## tetragonal V4N5 [I4/m], (100) surface
r2SCAN results
surface energy: 1.18 J/m²

## rhombohedral Cu2ReCl6 [R-3]
r2SCAN+rVV10 results
bulk modulus: 24 GPa

## monoclinic ZnP3Cl2 [P2]
r2SCAN results
net magnetic moment: 0.00 μB per atom

## Hf2BN [R-3m]
r2SCAN results
density: 12.81 g/cm³
energy above competing phases: 23 meV/atom
cohesive energy: 7.31 eV/atom
states at Fermi level: 0.27 per eV per atom

## Mg6As3P [Ia-3]
r2SCAN results
net magnetic moment: 0.00 μB per atom

## Ti2Ge2N [P63/mmc]
r2SCAN results
mean surface energy of the equilibrium shape: 1.11 J/m²
share of the equilibrium shape on its main form of face: 59 %
flatness of the equilibrium shape: 1
elongation of the equilibrium shape: 1.04
sphericity of the equilibrium shape: 0.88
formation energy of a 5 nm particle: -0.809 eV per atom

## CaMg15Ge16AsN31 [P1], neutral Ge vacancy, Ge-rich
r2SCAN results
formation energy: -0.31 eV

## tetragonal HgAl2S4 [I-42m]
r2SCAN+rVV10 results
volume: 22.1 Å³ per atom
experimental value: HgAl2S4 (I-4): volume = 22.07 Å³/atom (diffraction)

## Sr2Pb6La4V5S22 [P-1]
r2SCAN+rVV10 results
volume: 22.7 Å³ per atom

## KCuZrSe3 [Cmcm]
HSE06 results
calculated least direct gap: 1.01 eV
calculated band gap with spin-orbit coupling: 0.96 eV
experimental value: band gap = 0.9 eV (powder, diffuse reflectance)

## triclinic Hf3GeO8 [P-1]
r2SCAN results
density: 9.23 g/cm³
energy above competing phases: 75 meV/atom
cohesive energy: 7.05 eV/atom

## rhombohedral CaNi3O6 [R-3]
r2SCAN+U results
net magnetic moment: 0.00 μB per atom

## monoclinic AuPO3 [P2_1/c]
HSE06 results
calculated least direct gap: 4.00 eV
calculated band gap with spin-orbit coupling: 3.83 eV

## cubic BaCl2 [Fm-3m]
r2SCAN+rVV10 results
calculated band gap: 5.98 eV

## trigonal Zr30BeIn4CBi18 [P31m], (0001) surface
r2SCAN results
surface energy: 1.03 J/m²

## Li3La3Sb4 [I-43d]
HSE06 results
calculated band gap: 0.58 eV